Experimentally, HoIr2 (Fd-3m) has a = 7.503 Å (diffraction). When HoIr2 [Fd-3m] is calculated with B3LYP, the lattice parameter a is 7.594 Å. As measured, AsYb (Fm-3m) has an ordered moment of 0.85 μB (rock salt, for Yb, earlier experiment). When rock-salt AsYb is calculated with r²SCAN0, the spin magnetic moment of Yb is 0.45 μ_B. In the lab, Ge3Ti5 (P63/mcm) shows a volume of 16.06 Å³/atom (diffraction). When Ge3Ti5 [P6_3/mcm] is calculated with HSE06+D3, the mean atomic volume is 15.0 A^3/atom. In the lab, KP3Si2 (C2/c) shows a volume of 22.44 Å³/atom (296 K, diffraction). When KP3Si2 [C2/c] is calculated with r²SCAN+D3, the mean atomic volume is 22.1 A^3/atom. We ran vdW-DF3-opt2 on CSnTi2 MAX phase and found that its single-crystal elastic constant C33 is 271 GPa, its single-crystal elastic constant C44 is 101 GPa and its single-crystal elastic constant C66 is 92.6 GPa. When Fe2GaMn [Fm-3m] is calculated with vdW-DF2, the lattice parameter a is 5.809 Å. We ran r²SCAN-L on Ni2NbAl [Fm-3m] and found that its formation enthalpy is -0.43 eV/atom. In experiments on LiCl (Fm-3m), the zone-centre LO phonon is 398 cm⁻¹ (NaCl type, infrared reflectivity oscillator fit). When rock-salt LiCl [Fm-3m] is calculated with HSE06, the highest vibrational frequency at Γ including longitudinal-transverse optical splitting is 396 cm^-1 and the Γ-point LO phonon wavenumber is 396 cm^-1. We ran HSEsol on CoGe3La [I4mm] and found that its net magnetic moment μ is 0.00 Bohr magnetons per atom. Experimentally, CNb2 (phase not stated) has a formation enthalpy of -186.3 kJ/mol, or -0.6436 eV/atom (298 K). We ran OFR2 on CNb2 [Pnma] and found that its formation enthalpy is -0.60 eV/atom. In experiments on O7Re2 (P212121), the volume is 14.38 Å³/atom (diffraction). We ran r²SCAN+D4 on O7Re2 [P2_12_12_1] and found that its mean atomic volume is 14.2 A^3/atom. Measurements on Ca5(BO3)3F (Cm) find a = 8.129, b = 16.051, c = 3.539 Å (diffraction structure determination, on the paper's own axes). When Ca5(BO3)3F [Cm] is calculated with r2SCAN, the lattice parameter a is 8.122 Å, the unit-cell parameter b is 16.041 Å, the cell length c is 3.534 Å and the unit cell parameter beta is 100.77 degrees. In the lab, HgS8Sb4 (C2/c) shows an electronic permittivity of 7 (livingstonite, 295 K). When livingstonite HgS8Sb4 is calculated with PBE+D3, the ε∞ is 12.9. We ran r2SCAN on C14 Os2Y and found that its mean atomic volume is 17.9 A^3/atom. In experiments on BiMnO3 (monoclinic perovskite, C2), the ordered moment is 3.2 μB (for Mn, 20 K, neutron powder diffraction). When monoclinic perovskite BiMnO3 [C2/c] is calculated with PBEsol, the spin magnetic moment of Mn is 3.36 μ_B. Experiment gives CCoO3 (R-3c) a formation enthalpy of -713 kJ/mol (298 K). When spherocobaltite (CCoO3) (r2SCAN+U relaxed structure) is calculated with RPA (remark: from ferromagnetic hcp Co and O₂ molecules), the formation enthalpy is -1.40 eV/atom. Experimentally, Cl2Hg (Pnma) has a volume of 27.37 Å³/atom (diffraction). When Cl2Hg [Pnma] is calculated with PBE (remark: it relaxed far from the starting structure), the mean atomic volume is 34.0 A^3/atom. As measured, GeO2 (P3121) has a = 4.985, c = 5.648 Å (trigonal). We ran HSE06+D3 on alpha-quartz GeO2 and found that its lattice parameter a is 4.963 Å and its cell length c is 5.651 Å. In the lab, CuCl2 (C2/m) shows an ordered moment of 0.5 μB (for Cu, at 2 K, by neutron diffraction, on a powder). When tolbachite (CuCl2) [C2/m] is calculated with HSE06, the spin magnetic moment of Cu is 0.65 μ_B. In experiments on CoO (Fm-3m), the zone-centre LO phonon is 552 cm⁻¹ (rock-salt, 298 K, IR reflectance). When cubic CoO [Fm-3m] is calculated with revPBE (remark: the mean of the levels into which its lower symmetry splits it; the same as its TO mode, since it is a metal in this method), the Γ-point LO phonon wavenumber is 327 cm^-1. When delta′-Al3Li [Pm-3m] is calculated with vdW-DF2, the mean atomic volume is 16.8 A^3/atom. Measurements on Cu (Fm-3m) find a C44 of 75.6 GPa (single crystal, 293 K, adiabatic) and a C66 of 75.2 GPa (single crystal). We ran revPBE on fcc Cu and found that its single-crystal elastic constant C33 is 163 GPa, its single-crystal elastic constant C44 is 74.4 GPa and its single-crystal elastic constant C66 is 74.4 GPa. Experimentally, Ni3P (I-4) has a = 8.952, c = 4.388 Å. We ran PBE+D3 on tetragonal Ni3P and found that its lattice parameter a is 8.851 Å and its cell length c is 4.332 Å. As measured, ClNaO3 (P213) has a bulk modulus of 25.9 GPa (single crystal, 298 K, from single-crystal elastic constants). We ran r²SCAN0 on cubic ClNaO3 and found that its bulk modulus B is 31 GPa. When UO2 [Fm-3m] is calculated with r²SCAN+U (remark: in its own antiferromagnetic order), the net magnetic moment μ is 0.00 Bohr magnetons per atom. When HoPO4 [I41/amd] is calculated with HSE06+D3 (remark: the highest of several in any direction), the Γ-point LO phonon wavenumber is 1223 cm^-1. As measured, Zr5Si3 (P63/mcm) has a Debye temperature of 434 K (calorimetric, low-temperature specific heat). We ran rVV10 on Mn5Si3-type Zr5Si3 [P63/mcm] and found that its longitudinal velocity of sound is 6.41 km s⁻¹, its shear sound velocity is 3.76 km s⁻¹ and its Debye temp. is 461 K. When tremolite (Ca2H2Mg5O24Si8) is calculated with r²SCAN0, the calculated lowest direct bandgap is 8.15 eV. When Pb2Pd [I4/mcm] is calculated with PBE+D3, the formation enthalpy is -0.20 eV/atom. In experiments on Au2Sc (I4/mmm), the formation enthalpy is -250.2 kJ/mol, or -0.8644 eV/atom (high-temperature direct synthesis calorimetry). We ran r²SCANh on Au2Sc [I4/mmm] and found that its formation enthalpy is -0.88 eV/atom. In experiments on Bi2CdS4 (C2/m), a = 13.12, b = 3.986, c = 14.623 Å (single crystal, 296.2 K, single-crystal X-ray diffraction, on the paper's own axes). We ran optB88-vdW on Bi2CdS4 [C2/m] and found that its lattice parameter a is 13.225 Å, its unit-cell parameter b is 4.024 Å, its cell length c is 14.712 Å and its unit cell parameter beta is 116.47 degrees. Experimentally, O3SrZr (Pnma) has a formation enthalpy of -1767.3 kJ/mol (298 K). When O3SrZr [Pnma] is calculated with PBEsol, the formation enthalpy is -3.39 eV/atom.